monoclinic MnSb2S4 ((001) biaxial strain, ε_∥ = +1.5%, ε_⊥ = 0) was studied in DFT (LDA), where its largest atomic spin magnetic moment equals 4.166 μ_B.

Within CHGNet 0.3.0 (machine-learned potential), cubic Zr3PbO4F6 in Fm-3m (ε_biax = -0.75% in the (001) plane) is found to have an average volume per atom of 12 Å3/atom.

Experiment gives unstrained FeCo (Pm-3m) a volume of 11.66 Å³/atom (diffraction). Within MEAM (force field), rhombohedral FeCo in R-3m (uniaxial strain ∥ [0001]: +1.5%) is found to have an average volume per atom of 12 Å3/atom.

δ-niobium nitride was studied in AM05, where its density of states within about 0.2 eV of the Fermi energy equals 0.435 states/eV per atom and its mean carrier speed at the Fermi energy equals 9.010 10⁵ m/s.

hexagonal HfWSe2Te2 in P-6m2 (uniaxial strain ∥ [11-20]: -1%) was studied in r²SCAN+D3(BJ), where its density of states within about 0.2 eV of the Fermi energy equals 0.274 states/eV per atom, its strain energy per atom equals 0.704 meV/atom and its uniaxial stress (tension positive) equals -0.620 GPa.

Within optB88-vdW, SrCu2O3 in Cmmm (at 4.5 GPa) is found to have a density of states within about 0.2 eV of the Fermi energy of 0.312 states/eV per atom.

Within SevenNet-l3i5 (machine-learned potential), CsRbTiCl6 in F-43m is found to have a v_L (polycrystal) of 2.313 km/s, a transverse elastic wave velocity in the polycrystal of 1.208 km/s and a θ_D from elastic constants of 127.5 K.

CdZnSe2 in P3m1 was studied in MACE-MPA-0 (machine-learned potential), where its bulk modulus K equals 47 GPa.